Simulation summary

Task: estimate the PBE+D3(BJ) result for AuGaSeTe (P-6m2).
Answer: density 7.071 g/cm³, mean distance to the nearest neighbour 2.562 Å, lattice constant a 4.057 Å, lattice constant c 15.59 Å and mean distance from the Au site to its 4 nearest neighbours 2.643 Å

Task: estimate the PBE+D3(BJ) result for LiGaSSe (P-6m2).
Answer: density 3.529 g/cm³, mean distance to the nearest neighbour 2.372 Å and lattice constant a 3.533 Å

Q: What does DFT (PBEsol) give for Mg2GeO4 (Fd-3m)?
A: The density is 4.365 g/cm³, the mean distance to the nearest neighbour is 1.868 Å, the lattice constant a is 8.261 Å and the mean distance from the Ge site to its 4 nearest neighbours is 1.790 Å.
When Mg2GeO4 (Fd-3m) is measured, the density is 4.389 g/cm³ (spinel, single crystal, 298 K) and a = 8.23 Å (spinel).

Q: What does PBE+D3(BJ) give for ordered AuI0.5Br0.5 (I4_1md)?
A: The density is 8.082 g/cm³, the mean distance to the nearest neighbour is 2.476 Å, the lattice constant a is 7.214 Å, the lattice constant c is 9.488 Å and the mean distance from the I site to its 2 nearest neighbours is 2.562 Å.

Q: What does DFT-LDA give for NiSi2 (Fm-3m)?
A: The density is 4.968 g/cm³, the mean distance to the nearest neighbour is 2.319 Å, the lattice constant a is 5.355 Å and the mean distance from the Ni site to its 8 nearest neighbours is 2.319 Å.
Experiment gives it a density of 4.859 g/cm³ (C1, X-ray) and a = 5.406 Å (cubic).

Task: estimate the PBE+D3(BJ) result for Cd3Bi2S2Cl8 (C2/m).
Answer: density 4.694 g/cm³, mean distance to the nearest neighbour 2.612 Å, lattice constant a 12.97 Å, lattice constant b 7.548 Å, lattice constant c 9.110 Å and β of the conventional cell 119.0 °

Task: estimate the r2SCAN meta-GGA result for zinc-blende Si0.5Ge0.5.
Answer: density 3.926 g/cm³, mean distance to the nearest neighbour 2.401 Å, lattice constant a 5.544 Å and mean distance from the Ge site to its 4 nearest neighbours 2.401 Å

Q: What does PBE+D3(BJ) give for HfS2 (P6_3mc)?
A: The density is 6.152 g/cm³, the mean distance to the nearest neighbour is 2.536 Å, the lattice constant a is 3.602 Å and the mean distance from the Hf site to its 6 nearest neighbours is 2.536 Å.
In experiments on HfS2 (hexagonal, P-3m1), the density is 6.03 g/cm³ (theoretical density).

Q: What does DFT (PBEsol) give for HfZrVS6 (P3m1)?
A: The density is 4.933 g/cm³, the mean distance to the nearest neighbour is 2.536 Å, the lattice constant a is 3.942 Å, the lattice constant c is 12.83 Å and the mean distance from the S site to its first shell of neighbours is 2.927 Å.

Task: estimate the DFT (PBE) result for Hf2VTaSi4 (Pmmm).
Answer: density 9.096 g/cm³, mean distance to the nearest neighbour 2.602 Å, lattice constant a 3.678 Å, lattice constant b 4.602 Å, lattice constant c 7.563 Å and mean distance from the Ta site to its 12 nearest neighbours 2.809 Å

Task: estimate the DFT (PBEsol) result for LiNbO3 (Amm2).
Answer: density 4.003 g/cm³, mean distance to the nearest neighbour 1.875 Å, lattice constant a 3.858 Å, lattice constant b 5.482 Å, lattice constant c 5.800 Å and mean distance from the Li site to its 11 nearest neighbours 2.725 Å
When LiNbO3 (R3c) is measured, the density is 4.7 g/cm³ (single crystal, Li-deficient).

Task: estimate the r2SCAN meta-GGA result for ordered In0.375Al0.625As (P3m1).
Answer: density 4.500 g/cm³, mean distance to the nearest neighbour 2.497 Å, lattice constant a 4.114 Å, lattice constant c 27.15 Å and mean distance from the As site to its 4 nearest neighbours 2.530 Å

Q: What does DFT (PBE) give for marcasite RuP2?
A: The density is 6.139 g/cm³, the mean distance to the nearest neighbour is 2.286 Å, the lattice constant a is 5.140 Å, the lattice constant b is 5.920 Å, the lattice constant c is 2.899 Å and the mean distance from the P site to its 4 nearest neighbours is 2.344 Å.
In the lab, RuP2 (Pnnm) shows a density of 6.26 g/cm³ (loellingite, 298 K) and a = 5.117, b = 5.891, c = 2.871 Å (diffraction, on the paper's own axes).

Q: What does DFT (PBE) give for ordered AlP0.375As0.625 (Cm) (Cm-type order, 54% pairs of dissimilar atoms)?
A: The density is 3.154 g/cm³, the mean distance to the nearest neighbour is 2.424 Å, the lattice constant a is 26.17 Å, the lattice constant b is 3.994 Å, the lattice constant c is 6.912 Å and the β of the conventional cell is 95.04 °.

Q: What does DFT (PBEsol) give for ZrCo6Ge6 (P6/mmm)?
A: The density is 8.815 g/cm³, the mean distance to the nearest neighbour is 2.427 Å, the lattice constant a is 4.991 Å, the lattice constant c is 7.690 Å and the mean distance from the Zr site to its 20 nearest neighbours is 3.015 Å.
In experiments on it, the density is 8.45 g/cm³ and a = 5.061, c = 7.808 Å (diffraction).

Task: estimate the DFT (PBE) result for ordered HfTa0.5Nb0.5C2 (Imma) (Imma-type order, 46% pairs of dissimilar atoms).
Answer: density 11.91 g/cm³, mean distance to the nearest neighbour 2.264 Å, lattice constant a 6.444 Å, lattice constant b 6.445 Å and lattice constant c 9.114 Å

Q: What does DFT (PBEsol) give for cubic ZnS (-3.6% isotropic strain within the (001) plane)?
A: The density is 4.340 g/cm³, the mean distance to the nearest neighbour is 2.299 Å, the shortest distance from Zn to its first shell of neighbours is 2.299 Å, the longest distance from Zn to its first shell of neighbours is 2.299 Å and the strain normal to the (001) plane is 4.274 %.
In the lab, unstrained ZnS (β, F-43m) shows a density of 4.09 g/cm³ (300 K).

Q: What does DFT (PBEsol) give for CdO (P6_3mc)?
A: The density is 6.532 g/cm³, the mean distance to the nearest neighbour is 2.196 Å, the lattice constant a is 3.596 Å, the lattice constant c is 23.32 Å and the mean distance from the O site to its 4 nearest neighbours is 2.197 Å.
In experiments on CdO (rock-salt, Fm-3m), the density is 8.15 g/cm³.

Q: What does r2SCAN meta-GGA give for KLaTi2O6 (P4/mmm)?
A: The density is 5.149 g/cm³, the mean distance to the nearest neighbour is 2.098 Å, the lattice constant a is 3.901 Å, the lattice constant c is 7.834 Å and the mean distance from the Ti site to its 6 nearest neighbours is 1.961 Å.

Q: What does DFT (PBE) give for TiCrC (P3m1)?
A: The density is 5.483 g/cm³, the mean distance to the nearest neighbour is 2.024 Å, the lattice constant a is 2.920 Å, the lattice constant c is 4.589 Å and the mean distance from the Cr site to its 3 nearest neighbours is 1.982 Å.

Task: estimate the DFT (PBEsol) result for PdAgCuBi (P3m1).
Answer: density 11.02 g/cm³, mean distance to the nearest neighbour 2.698 Å, lattice constant a 3.223 Å, lattice constant c 8.154 Å and mean distance from the Bi site to its 12 nearest neighbours 3.030 Å

Q: What does DFT (PBEsol) give for ZrVSi2 (Immm)?
A: The density is 5.381 g/cm³, the mean distance to the nearest neighbour is 2.559 Å, the lattice constant a is 3.570 Å, the lattice constant b is 4.566 Å, the lattice constant c is 7.509 Å and the mean distance from the Zr site to its 12 nearest neighbours is 2.818 Å.

Q: What does DFT (PBE) give for ordered Hf0.25Zr0.75O2 (P-4m2)?
A: The density is 5.544 g/cm³, the mean distance to the nearest neighbour is 2.079 Å, the lattice constant a is 4.025 Å, the lattice constant c is 10.73 Å and the mean distance from the Zr site to its 6 nearest neighbours is 2.110 Å.

Task: estimate the DFT (PBEsol) result for ordered YIn0.5Ga0.5O3 (P-6m2).
Answer: density 5.782 g/cm³, mean distance to the nearest neighbour 2.058 Å, lattice constant a 3.588 Å, lattice constant c 11.80 Å and mean distance from the Y site to its 6 nearest neighbours 2.284 Å